Within SCAN+rVV10, L10 iron platinum [P4/mmm] is found to have a ΔE_f of -0.47 eV atom⁻¹. Experiment gives it a formation enthalpy of -45.9 kJ/mol (give or take 0.02). Pt₃PdCo₄ [P4mm] (treated as non-magnetic) was studied in HSEsol, where its density of states within about 0.2 eV of the Fermi energy equals 0.773 states/eV per atom. Within DFT (r2SCAN), Au₃CuIn₂ [P3m1] is found to have a density of states within about 0.2 eV of the Fermi energy of 0.313 states/eV per atom. Within DFT (r2SCAN), vanadium monocarbide (VC) [P-6m2] is found to have a longitudinal wave velocity of the polycrystalline aggregate of 9.442 km/s, a transverse acoustic velocity v_T in polycrystalline form of 5.340 km/s and a Debye temperature derived from elastic moduli of 842.0 K.